Simulation summary

Cd2Zn2Se2TeS (space group P3m1, no. 156), fixed Hg2Zn2Se2TeS cell | PBEsol | lowest q = 0 optical phonon frequency ν_opt (minus sign if imaginary) 28.28 cm^-1
LiFe2OF5 (space group Pc) | PBE+U | a-axis length 4.719 Å | b-axis length 4.718 Å | c lattice constant 10.32 Å | conventional unit cell angle β 117.1 degrees
BeHgZn2Te4 (space group C2), +2.4% biaxial strain in the (001) plane | SevenNet-0 (machine-learned potential) | mean atomic volume 30.0 A^3/atom
Al2O3 (space group Fdd2, no. 43) | PBE | Debye temperature from elastic constants 871.1 K [lab value: Al2O3 (phase not stated): Debye temperature = 1030 K (calorimetric, from low-temperature heat capacity)]
SnSSe (space group Imm2, no. 44) | PBE (remark: doubtful: it includes the strain energy of another functional's geometry) | ΔHf -0.04 eV per atom
In2Ga2AlP5 (space group R3m, no. 160) | PBE | hole conductivity effective mass (directional harmonic mean) 0.198 m_e
GaTe, isolated sheet, fixed GaSe cell | PBE+D3(BJ) | average electron effective mass 0.27 m_e
AlN (space group P-6m2, no. 187) | r2SCAN | static dielectric constant κ 30.2 [lab value: AlN (wurtzite, P63mc): static permittivity = 9.14]
YbZrWO6 (space group P4mm, no. 99) | PET-OMat-S (machine-learned potential) | mean atomic volume 14.2 A^3/atom
Hf2GeSiO8 (space group Cmm2, no. 35) | PBEsol | average electron effective mass 0.59 m_e
NdTe (space group Fm-3m) | PBE | D(E) averaged from about 0.2 eV below to about 0.2 eV above EF 2.529 states/eV per atom | mean Fermi velocity ⟨vF⟩ 0.971 10⁵ m/s | electron spin polarization in an energy window around EF 89.17 % | largest single-site spin moment (m_max) 3.289 μ_B [lab value: ordered moment = 1.1 μB (cubic, for Nd, 4.2 K)]
NaInBr4 (space group P3m1, no. 156) | optB88-vdW | lowest q = 0 optical phonon frequency ν_opt (minus sign if imaginary) 29.37 cm^-1
CuCrV2O6 (space group C2, no. 5) | PBE+U | a-axis length 9.865 Å | b-axis length 5.010 Å | c lattice constant 8.881 Å | conventional unit cell angle β 108.7 degrees
ordered Sn0.25Si0.75O2 (space group C2/m, no. 12) | PBEsol | a-axis length 8.576 Å | b-axis length 5.681 Å | c lattice constant 4.359 Å | density ρ 5.177 g/cc | average nearest-neighbor distance ⟨dNN⟩ 1.808 Å | conventional unit cell angle β 91.63 degrees
D022 TaGa3, pressure: 3 GPa | PBEsol | mean atomic volume 15.2 A^3/atom [lab value: TaGa3 (I4/mmm) at ambient pressure: volume = 16.05 Å³/atom (diffraction)]
ScGaAlN3 (space group Imm2, no. 44) | PBEsol | hole conductivity effective mass (directional harmonic mean) 0.490 m_e